Simulation summary

* AuK<sub>2</sub>H<sub>5</sub> (I4mm): MS2 atomic volume 17 Å³ per atom
* Ge3As4 (P-43m): TPSS atomic volume 24 Å³ per atom
* InN (indium nitride) (F-43m), under uniaxial strain of -2.4% in the [111] direction: PET-MAD-S 1.6+D3(BJ) (machine-learned potential) atomic volume 15 Å³ per atom [lab value: unstrained InN (P63mc): volume 15.39 Å³/atom (diffraction)]
* Mg<sub>2</sub>Ba<sub>2</sub>SeS<sub>3</sub> (Pmm2): r²SCAN atomic volume 26 Å³ per atom
* PSF<sub>3</sub> (thiophosphoryl fluoride) (Pmn2<sub>1</sub>), under 1 GPa: optPBE-vdW atomic volume 17 Å³ per atom
* AlIn<sub>4</sub>PAs<sub>4</sub> (Imm2), under 1.5 GPa: r²SCAN+rVV10 atomic volume 26 Å³ per atom
* TiO<sub>2</sub> (titanium dioxide) (P2<sub>1</sub>/c): r²SCAN atomic volume 24 Å³ per atom [lab value: TiO2 (P42/mnm): volume 10.38 Å³/atom (diffraction)]
* Hf<sub>2</sub>CS (R3m): r²SCAN atomic volume 15 Å³ per atom
* Hg5SeTe4 (R3m): PBEsol atomic volume 33 Å³ per atom
* InGaB2N4 (I-42m), +1.6% uniaxial strain along [001]: PBEsol atomic volume 9 Å³ per atom
* Hg<sub>2</sub>Be<sub>3</sub>SSe<sub>4</sub> (R3m): HSE06 atomic volume 21 Å³ per atom
* Al<sub>4</sub>P<sub>2</sub>AsSb (Amm2), (001) biaxial strain, ε = +1.5%: PET-OMat-S+D3(BJ) (machine-learned potential) atomic volume 23 Å³ per atom
* pyrochlore scandium disilicate (Fd-3m), under 8 GPa: HSE06 atomic volume 9 Å³ per atom [lab value: Sc2Si2O7 (C2/m) at ambient pressure: volume 11.47 Å³/atom (diffraction)]
* Mg2Hg3Se3Te2 (R3m), -3% biaxial strain in the (0001) plane: r²SCAN atomic volume 30 Å³ per atom
* cubic Laves phase Pt<sub>2</sub>Na: PBEsol atomic volume 17 Å³ per atom [lab value: volume 17.45 Å³/atom (diffraction)]
* Sn<sub>3</sub>SeTe<sub>2</sub> (Immm): PET-OMAD-S (machine-learned potential) atomic volume 29 Å³ per atom
* GaPtCa<sub>2</sub>O<sub>6</sub> (R-3): r²SCAN atomic volume 11 Å³ per atom
* CaPbSe2 (P4/mmm): r²SCAN atomic volume 28 Å³ per atom
* In4GaP3As2 (R3m), +1.5% uniaxial strain along [11-20]: N12 atomic volume 25 Å³ per atom
* Sn<sub>2</sub>PtFeNb<sub>2</sub> (I-42d), (100) biaxial strain, ε = +3%: PBEsol atomic volume 19 Å³ per atom
* SrO (P63mc): rigid-ion Morse (force field) atomic volume 23 Å³ per atom [lab value: SrO (Fm-3m): volume 17.19 Å³/atom (298 K, diffraction)]
* Pt<sub>7</sub>Hf (Fm-3m): r²SCAN atomic volume 16 Å³ per atom
* stannite-type CZTS, under uniaxial strain of +0.75% in the [100] direction: PBEsol atomic volume 19 Å³ per atom [lab value: unstrained Cu2ZnSnS4 (I-4): volume 20.02 Å³/atom (293 K, diffraction)]
* CaZn2Al (R-3m): PET-OMAD-S (machine-learned potential) atomic volume 20 Å³ per atom
* In<sub>2</sub>La<sub>4</sub>CaSrN<sub>2</sub> (I4/mmm): r²SCAN atomic volume 27 Å³ per atom
* AlCoMn<sub>2</sub> (F-43m), (110) biaxial strain, ε = -1.5%: PBEsol (remark: doubtful) atomic volume 11 Å³ per atom
* Pt<sub>4</sub>Cu (I4/m): MACE-MPA-0 (machine-learned potential) atomic volume 15 Å³ per atom
* Al<sub>5</sub>Rh<sub>4</sub>Co (P4/m): r²SCAN atomic volume 13 Å³ per atom
* CaSr<sub>5</sub>As<sub>4</sub>P<sub>2</sub> (Amm2): HISS+SOC atomic volume 29 Å³ per atom
* kesterite ZnAg<sub>2</sub>SiS<sub>4</sub>: optB88-vdW atomic volume 21 Å³ per atom
* AgGaTe2 (I-42d): PET-OMAD-S+D3(BJ) (machine-learned potential) atomic volume 29 Å³ per atom [lab value: volume 29.51 Å³/atom (diffraction)]
* GaAl<sub>2</sub>B<sub>2</sub>P<sub>5</sub> (Cm), under uniaxial strain of +1.5% in the [010] direction: r²SCAN atomic volume 17 Å³ per atom